Simulation summary

Q: What does PBE give for intermetallic CuPt (P4/mmm) (at 3 GPa)?
A: The volume per atom is 13.7 Å³/atom.

Q: What does PBEsol give for silver tantalum niobium oxide (Ag2TaNbO6) (R3) (+2.4% biaxial strain in the (0001) plane)?
A: The volume per atom is 12.2 Å³/atom.

Task: estimate the PET-OMat-S (machine-learned potential) result for intermetallic MnFe2Ni3 (Pmmm) (-3.6% biaxial strain in the (100) plane).
Answer: volume per atom 10.5 Å³/atom

Q: What does MACE-MPA-0 (machine-learned potential) give for CuTlSe2 (I-42d) (+0.75% biaxial strain in the (001) plane)?
A: The volume per atom is 26.7 Å³/atom.
Experimentally, unstrained CuTlSe2 (I-42d) has a volume of 24.81 Å³/atom (diffraction).

Task: estimate the LDA result for intermetallic SrPb3 (Pm-3m) (+3% biaxial strain in the (111) plane).
Answer: volume per atom 30.1 Å³/atom
Experiment gives unstrained SrPb3 (P4/mmm) a volume of 30.84 Å³/atom (diffraction).

Q: What does PBE give for indium aluminum selenide (InAlSe3) (R32)?
A: The volume per atom is 23.8 Å³/atom.

Task: estimate the PBE result for Ga7P4As2Sb (R3m) (-1.5% uniaxial strain along [0001]).
Answer: volume per atom 22.7 Å³/atom

Task: estimate the rev-vdW-DF2 result for V2WMoS8 (P-6m2) (+0.75% biaxial strain in the (0001) plane).
Answer: volume per atom 17.7 Å³/atom

Task: estimate the PET-OMat-S (machine-learned potential) result for intermetallic PtNiCu2Al4 (Pmmm).
Answer: volume per atom 13.4 Å³/atom

Task: estimate the CHGNet 0.3.0 (machine-learned potential) result for CdI2-type PdTe2 (+1.2% biaxial strain in the (0001) plane).
Answer: volume per atom 25.6 Å³/atom
In the lab, unstrained PdTe2 (P-3m1) shows a volume of 23.90 Å³/atom (113 K, diffraction).

Q: What does GFN1-xTB (tight binding) give for CSi7 (Amm2) (at 1.5 GPa)?
A: The volume per atom is 18.8 Å³/atom.

Q: What does PW91 give for intermetallic MnFe3 (Pmm2) (-1.6% biaxial strain in the (010) plane)?
A: The volume per atom is 10.0 Å³/atom.